ordered Al$_{0.25}$In$_{0.75}$N [No. 215]; DFT-PBEsol (remark: doubtful); directionally averaged hole effective mass (harmonic mean) 0.895 mₑ
Ag$_3$In$_2$CoO$_6$ [No. 12]; DFT-r2SCAN; directionally averaged hole effective mass (harmonic mean) 1.019 mₑ
YSc$_2$AlN$_4$ [No. 119], biaxially strained by -1.5% in the (001) plane; DFT-PBEsol (remark: doubtful: the gap is so narrow that the bands may be inverted); directionally averaged hole effective mass (harmonic mean) 0.264 mₑ
GeSe$_2$ [No. 72], constrained to the SiSe$_2$ lattice; r2SCAN+D3(BJ); directionally averaged hole effective mass (harmonic mean) 1.452 mₑ
SnGe$_3$Se$_3$Te [No. 6], [100], [010] shear strain component = +1.8%; DFT-PBE (remark: doubtful: the gap is so narrow that the bands may be inverted); directionally averaged hole effective mass (harmonic mean) 0.245 mₑ
YIn$_2$Ga$_9$N$_{12}$ [No. 1], biaxially strained by -3% in the (010) plane; DFT-PBE; directionally averaged hole effective mass (harmonic mean) 0.524 mₑ; E$_{strain}$ 21.01 meV atom⁻¹; avg. in-plane stress (+ = tension) -8.872 GPa
RbZn2BO3H2 [R32]; AM05 (remark: doubtful); directionally averaged hole effective mass (harmonic mean) 3.594 mₑ
HfSiC2 [P3m1]; AM05; directionally averaged hole effective mass (harmonic mean) 1.069 mₑ
BaTi$_2$SnO$_6$ [No. 225]; DFT-PBEsol (remark: doubtful); directionally averaged hole effective mass (harmonic mean) 0.817 mₑ
zinc-blende Si$_{0.5}$Ge$_{0.5}$; WC; directionally averaged hole effective mass (harmonic mean) 0.143 mₑ; Hill-averaged shear modulus G$_H$ 56.36 GPa; Young's modulus (Voigt–Reuss–Hill average) 137.5 GPa; elastic constant C$_{11}$ 137.9 GPa; elastic constant C$_{12}$ 53.79 GPa
MgZnCl4 [P-4m2], +2% uniaxial strain along [110], other dimensions held; rev-vdW-DF2 (remark: doubtful); directionally averaged hole effective mass (harmonic mean) 1.883 mₑ
Mg3Zn2O5 [C2/m], +0.8% biaxial strain in the (001) plane; PBE+D4 (remark: doubtful); directionally averaged hole effective mass (harmonic mean) 0.977 mₑ
Cs$_2$CdSeSO$_6$ [No. 160]; DFT-PBEsol (remark: doubtful); directionally averaged hole effective mass (harmonic mean) 6.469 mₑ
Cs$_2$RbI$_3$ [No. 139]; DFT-PBEsol; directionally averaged hole effective mass (harmonic mean) 1.145 mₑ
Ga$_2$Al$_3$Sb$_4$As [No. 44]; DFT-PBEsol; directionally averaged hole effective mass (harmonic mean) 0.112 mₑ
SnSi$_2$O$_6$ [No. 21], at 4 GPa; rev-vdW-DF2 (remark: doubtful); directionally averaged hole effective mass (harmonic mean) 2.302 mₑ
TiSnS$_3$Se [No. 156]; r2SCAN+D3(BJ); directionally averaged hole effective mass (harmonic mean) 0.500 mₑ
TiSiC2 [P63mc]; rSCAN; directionally averaged hole effective mass (harmonic mean) 0.641 mₑ
SbAlO3 [P4mm], on the lattice of SbFeO3; rev-vdW-DF2; directionally averaged hole effective mass (harmonic mean) 0.576 mₑ
GeSi3O8 [Cmmm], +0.8% biaxial strain in the (001) plane; DFT (LDA); directionally averaged hole effective mass (harmonic mean) 1.237 mₑ; E$_{strain}$ 1.585 meV atom⁻¹; avg. in-plane stress (+ = tension) 3.865 GPa
Pb$_2$GaSbO$_6$ [No. 123]; DFT-PBEsol; directionally averaged hole effective mass (harmonic mean) 0.775 mₑ
GeSi$_{13}$ [No. 8]; GFN1-xTB (tight binding); directionally averaged hole effective mass (harmonic mean) 0.281 mₑ
InBN2 [P3m1]; rSCAN; directionally averaged hole effective mass (harmonic mean) 0.390 mₑ
Mg$_4$HfZrO$_8$ [No. 12]; r2SCAN+rVV10 (remark: doubtful); directionally averaged hole effective mass (harmonic mean) 1.806 mₑ
Ag5Cl3I2 [Immm]; DFT-PBEsol (remark: doubtful); directionally averaged hole effective mass (harmonic mean) 0.728 mₑ
Sr2HfTiO6 [I4/m], +2.4% biaxial strain in the (001) plane; DFT-PBE (remark: doubtful); directionally averaged hole effective mass (harmonic mean) 1.676 mₑ
beta-CrPO$_4$, (001)-plane biaxial strain: +3%, cell clamped out of plane; DFT-PBEsol (remark: not the ground state); directionally averaged hole effective mass (harmonic mean) 2.211 mₑ; maximum local spin moment 2.809 μB; E$_{strain}$ 18.70 meV atom⁻¹; avg. in-plane stress (+ = tension) 9.793 GPa [experimental value: unstrained CrPO4 (β, CrVO4 type, Cmcm): ordered moment = 2.5 μB (for Cr, neutron diffraction)]
Pb$_2$ZrTiO$_6$ [No. 38], +1% uniaxial strain parallel to [010]; DFT-PBE (remark: doubtful); directionally averaged hole effective mass (harmonic mean) 0.618 mₑ
rock-salt SrO [Fm-3m]; revPBE+D3(BJ); directionally averaged hole effective mass (harmonic mean) 0.878 mₑ; Hill-averaged shear modulus G$_H$ 58.07 GPa; Young's modulus (Voigt–Reuss–Hill average) 142.7 GPa; elastic constant C$_{11}$ 176.6 GPa; elastic constant C$_{12}$ 43.13 GPa [experimental value: shear modulus = 58.7 GPa (300 K, Hill average of single-crystal elastic constants), Young's modulus = 143 GPa (cubic, polycrystal, 293 K, isotropic average from single-crystal data), C11 = 173 GPa (NaCl type, single crystal, 298 K), C12 = 45 GPa (ultrasonic pulse-echo)]
Ga$_8$SnGeO$_{16}$ [No. 2], biaxially strained by -2% in the (010) plane; SCAN (remark: doubtful); directionally averaged hole effective mass (harmonic mean) 3.161 mₑ
YSc$_2$Ga$_3$N$_6$ [No. 5]; DFT (LDA); directionally averaged hole effective mass (harmonic mean) 0.435 mₑ
Sn$_2$GeMgO$_4$, 2D sheet, uniaxial ε = +1.6% along the shortest lattice translation; DFT-PBE; directionally averaged hole effective mass (harmonic mean) 3.946 mₑ